Simulation summary

formula	symmetry	system	theory	remark	result	observed
SrPb5Te6	C2/m, no. 12	-	DFT-PBEsol	-	mean electron effective mass 0.15 m_e	-
Ba4Pt	Pm-3m, no. 221	+1.5% biaxial strain in the (001) plane, other dimensions held	r2SCAN-L	-	density of states within about 0.2 eV of the Fermi level 0.803 states/eV per atom	-
Sn3Pb3STe5	Cm, no. 8	-2.4% biaxial strain in the (001) plane, other dimensions held	DFT-HSE06	-	mean distance to the nearest neighbour 2.999 Å; shortest distance from Sn to its first shell of neighbours 2.942 Å; longest distance from Sn to its first shell of neighbours 3.456 Å	-
Ag2Cu2CrTe4	C2/m, no. 12	-	DFT-r2SCAN	-	density 7.379 g/cm³; mean distance to the nearest neighbour 2.682 Å; lattice constant a 14.72 Å; lattice constant b 3.998 Å; lattice constant c 7.875 Å; β of the conventional cell 118.5 °	-
TlHF2	R-3m, no. 166	-	DFT-PBEsol	-	lattice constant a 4.233 Å; lattice constant c 14.82 Å; density 5.272 g/cm³; mean distance to the nearest neighbour 1.555 Å	-
RuSn8	P-62m	-	r2SCAN+rVV10	-	formation energy 0.04 eV/atom	-
WMoRuCo3	R3m, no. 160	-	DFT-PBEsol	-	volume 12.4 Å³/atom	-
Ru7Rh2Ni	P3m1	-	DFT (LDA)	-	computed band gap 0.00 eV	-
Pb3CdSe4	I4/mmm, no. 139	at 4 GPa	DFT-HSE06	-	computed smallest direct gap 0.405 eV	-
WNi7	P-6m2, no. 187	-	DFT-HSE06	doubtful: a missing or small moment may come from starting with too little spin, or none; without LO-TO splitting	highest zone-center phonon frequency 300 cm-1	-
silver aluminum disulfide (AgAlS2)	P3m1, no. 156	+0.5% uniaxial strain along [11-20]	DFT-HSE06	-	lattice constant a 3.517 Å; lattice constant c 6.847 Å; density 4.489 g/cm³; mean distance to the nearest neighbour 2.408 Å; shortest distance from S to its first shell of neighbours 2.374 Å; longest distance from S to its first shell of neighbours 2.731 Å	unstrained AgAlS2 (chalcopyrite, I-42d): density = 3.94 g/cm³; unstrained AgAlS2 (P3m1): a = 3.5, c = 6.84 Å (diffraction)
PtInGa	P4/nmm, no. 129	-	DFT-PBEsol	-	lowest optical phonon at the zone centre (negative if imaginary) 73.40 cm⁻¹	-